pyrite-type rhodium diselenide was studied in r2SCAN+D4, where its net moment equals 0.00 μB/atom.
Within LDA, cubic Ce₃Pd₃Bi₄ [No. 220] is found to have a net moment of 0.00 μB/atom.
braunite (Mn₇SiO₁₂) was studied in vdW-DF2 (remark: in its own antiferromagnetic order), where its net moment equals 0.00 μB/atom.
isoferroplatinum (FePt₃) was studied in revPBE (remark: in its own antiferromagnetic order), where its net moment equals 0.00 μB/atom. In experiments on Fe0.25Pt0.75 (alloy, Fm-3m), the saturation moment per atom is 0.94 μB (4.2 K, magnetization).
Within vdW-DF2, orthorhombic Cr₇C₃ (heptachromium tricarbide) [No. 62] is found to have a net moment of 0.00 μB/atom.
Within optB88-vdW, A15 Nb₃Ir is found to have a net moment of 0.00 μB/atom.
Within r2SCAN, La5Si3 [I4/mcm] is found to have a net moment of 0.12 μB/atom.
tetragonal SrFe₂As₂ (strontium iron arsenide) [No. 139] was studied in PBEsol, where its net moment equals 0.00 μB/atom.
tetragonal YCrO₄ (yttrium chromate(V)) [No. 141] was studied in r2SCAN+D4, where its net moment equals 0.17 μB/atom.
Within rVV10, monoclinic CaFeSi₂O₆ [No. 15] is found to have a net moment of 0.40 μB/atom.
Within r2SCAN+rVV10, hexagonal chromium(I) hydride [No. 194] (remark: in its own antiferromagnetic order) is found to have a net moment of 0.00 μB/atom.
Within HSE06, orthorhombic EuCdGeS₄ [No. 40] (remark: in its own antiferromagnetic order) is found to have a net moment of 0.00 μB/atom.
Within SCAN, rock-salt uranium(II) oxide (remark: in its own antiferromagnetic order) is found to have a net moment of 0.00 μB/atom.
Within revPBE, ThSi2-type uranium disilicide (remark: in its own antiferromagnetic order) is found to have a net moment of 0.00 μB/atom.
spinel iron thiochromite [No. 227] was studied in revPBE, where its net moment equals 0.29 μB/atom. When FeCr2S4 (Fd-3m) is measured, the saturation moment per atom is 0.214 μB (spinel).
Within PBE, cubic Nb₃Au [No. 223] is found to have a net moment of 0.00 μB/atom.